{"compound": "tetragonal sodium tetrathiotantalate", "space_group": "I-42m", "method": "PBEsol", "electron effective mass [m0]": 1.03}
{"compound": "tetragonal V3Mo", "space_group": "P4/mmm", "method": "PBEsol", "near-Fermi-level density of states (DOS, window half-width ≈ 0.2 eV) [states/eV per atom]": 1.431, "average v_F [10⁵ m/s]": 3.800, "elastic stiffness coefficient c11 [GPa]": 261.6, "elastic stiffness coefficient c12 [GPa]": 224.2, "elastic stiffness coefficient c13 [GPa]": 167.2, "elastic stiffness coefficient c33 [GPa]": 322.1}
{"compound": "monoclinic In2Ga4AsP3Sb2", "space_group": "C2", "method": "r2SCAN+D4", "calculated band-gap energy [eV]": 0.43}
{"compound": "L12-ordered CoPt3", "experiment": "ordered moment = 1.64 μB (L1_2 ordered, for Co, bulk, chemically ordered, polarized neutron scattering)", "method": "r2SCAN+rVV10", "near-Fermi-level density of states (DOS, window half-width ≈ 0.4 eV) [states/eV per atom]": 0.781, "spin polarization near the Fermi level [%]": -19.40, "largest local magnetic moment (spin contribution) [μ_B]": 2.257}
{"compound": "tetragonal Pd8Te", "space_group": "I4/mmm", "method": "rev-vdW-DF2", "remark": "doubtful: it includes the strain energy of another functional's geometry", "formation enthalpy [eV atom⁻¹]": -0.13}
{"compound": "RbCN", "space_group": "Pmmn", "system": "on the lattice of KCN", "method": "LDA", "orientationally averaged electronic relative permittivity ε_r,∞": 2.419, "isotropically averaged refractive index n(λ → ∞)": 1.555}
{"compound": "AgCNS", "space_group": "Pnnm", "system": "-0.75% biaxial strain in the (001) plane", "experiment": "unstrained AgCNS (Pnnm): volume = 20.16 Å³/atom (diffraction)", "method": "LDA", "volume per atom [Å3/atom]": 18.2}
{"compound": "cubic Ca4Pt", "space_group": "Pm-3m", "method": "PBEsol", "near-Fermi-level density of states (DOS, window half-width ≈ 0.4 eV) [states/eV per atom]": 0.651, "Γ-point frequency of the computational cell's topmost phonon branch [cm-1]": 259.0}
{"compound": "hexagonal Ga7Al", "space_group": "P-6m2", "method": "PBEsol", "near-Fermi-level density of states (DOS, window half-width ≈ 0.2 eV) [states/eV per atom]": 0.389}
{"compound": "orthorhombic Sr4OSe3", "space_group": "Pmmm", "method": "PBEsol", "polycrystalline shear wave velocity [km/s]": 2.460, "elastic-constant Debye temperature T_D [K]": 272.8}
{"compound": "tetragonal BeHg3S4", "space_group": "I-42m", "system": "under biaxial strain of +1% in the (001) plane", "method": "HISS", "calculated minimum direct band gap [eV]": 1.860, "strain energy per atom [meV/atom]": 1.053, "direction-averaged in-plane stress σ_ip (positive for tension) [GPa]": 0.765}
{"compound": "CoBiS", "space_group": "Pmn21", "system": "+1.5% biaxial strain in the (010) plane", "method": "HSE06", "remark": "doubtful", "calculated band-gap energy [eV]": 0.37}
{"compound": "tetragonal PtAu4", "space_group": "I4/m", "system": "under biaxial strain of -1.5% in the (100) plane", "method": "r²SCAN", "cell length c [Å]": 4.044, "ρ_calc [g/cm3]": 19.30, "mean nearest-neighbour distance [Å]": 2.840, "shortest bond length from Pt to its first coordination sphere [Å]": 2.845, "maximum first-shell Pt–neighbour separation r_max [Å]": 2.914, "lattice strain Δd/d_0 of the (100) planes [%]": 2.461}
{"compound": "monoclinic AgHg2TlSe2S2", "space_group": "Cm", "method": "HSE06", "formation enthalpy [eV atom⁻¹]": -0.24}
{"compound": "ScRh2In", "space_group": "Fm-3m", "method": "HSE06", "calculated band-gap energy [eV]": 0.00}
{"compound": "hexagonal titanium ditelluride", "space_group": "P63mc", "experiment": "TiTe2 (CdI2 type, P-3m1): density = 6.26 g/cm³ (X-ray diffraction)", "method": "r2SCAN+D3(BJ)", "unit-cell edge length a [Å]": 3.762, "cell length c [Å]": 13.47, "ρ_calc [g/cm3]": 6.097, "mean nearest-neighbour distance [Å]": 2.761, "shortest bond length from Te to its first coordination sphere [Å]": 2.758, "maximum first-shell Te–neighbour separation r_max [Å]": 2.766}
{"compound": "orthorhombic Sc6LiCd2Ga3", "space_group": "Immm", "method": "PBEsol", "formation enthalpy [eV atom⁻¹]": -0.45}
{"compound": "monoclinic SnPbSi4C2Ge4", "space_group": "Cm", "method": "r²SCAN", "volume per atom [Å3/atom]": 19.9}
{"compound": "Cu3Au-type Pt3Cd", "system": "constrained to the Pt3Ag lattice", "method": "r²SCAN", "remark": "doubtful", "average v_F [10⁵ m/s]": 4.273}
{"compound": "orthorhombic germanium monotelluride", "space_group": "Pmn21", "experiment": "GeTe (amorphous): optical gap = 0.7 eV (amorphous)", "method": "r2SCANh", "calculated band-gap energy [eV]": 0.95}
{"compound": "orthorhombic BaCaBi2O4I2", "space_group": "Amm2", "system": "under biaxial strain of +3% in the (001) plane", "method": "r²SCAN", "unit-cell edge length a [Å]": 5.945, "unit-cell parameter b [Å]": 6.063, "cell length c [Å]": 13.51, "ρ_calc [g/cm3]": 6.226, "mean nearest-neighbour distance [Å]": 2.571, "shortest bond length from Bi to its first coordination sphere [Å]": 2.227}
{"compound": "tetragonal BaRu2P2", "space_group": "I4/mmm", "method": "PBEsol", "lowest zone-center optical phonon frequency (negative if imaginary) [cm-1]": 81.38}
{"compound": "tetragonal MgNb2Ti", "space_group": "P4/mmm", "method": "r²SCAN", "formation enthalpy [eV atom⁻¹]": 0.13}
{"compound": "B3As2Sb", "space_group": "I-4m2", "method": "HSE03", "calculated band-gap energy [eV]": 1.30}
{"compound": "hexagonal SnMoS2Se2", "space_group": "P-6m2", "method": "r2SCAN+rVV10", "unit-cell edge length a [Å]": 3.448, "cell length c [Å]": 12.55, "ρ_calc [g/cm3]": 5.614, "mean nearest-neighbour distance [Å]": 2.564}
{"compound": "monoclinic Ge7C", "space_group": "Pm", "method": "PBEsol", "formation enthalpy [eV atom⁻¹]": 0.29}
{"compound": "trigonal barium disilicide", "space_group": "P-3m1", "experiment": "BaSi2 (orthorhombic, Pnma): highest zone-centre phonon = 486 cm⁻¹ (film, Raman microscopy)", "method": "PBEsol", "remark": "without LO-TO splitting", "highest optical phonon frequency at Γ [cm-1]": 416}
{"compound": "Be2HgZn3Te6", "space_group": "P3m1", "method": "MACE-MPA-0 (machine-learned potential)", "volume per atom [Å3/atom]": 28.5}
{"compound": "triclinic Zr2Ta5NbO12", "space_group": "P1", "method": "AM05", "remark": "doubtful: it includes the strain energy of another functional's geometry", "formation enthalpy [eV atom⁻¹]": -2.71}
{"compound": "hexagonal Ta2P3", "space_group": "P-6m2", "method": "MACE-MPA-0 (machine-learned potential)", "G_VRH [GPa]": 68.57, "polycrystalline Young's modulus (Hill) [GPa]": 177.3, "elastic stiffness coefficient c11 [GPa]": 201.5, "elastic stiffness coefficient c12 [GPa]": 77.71, "elastic stiffness coefficient c13 [GPa]": 106.9, "elastic stiffness coefficient c33 [GPa]": 363.5}
{"compound": "orthorhombic SrMg2Ti2O7", "space_group": "Imm2", "system": "under an applied pressure of 8 GPa", "method": "DD-r2SCANH+SOC", "calculated minimum direct band gap [eV]": 5.064}
{"compound": "Ti4Mo4C3N", "space_group": "I4mm", "method": "r²SCAN", "volume per atom [Å3/atom]": 12.3}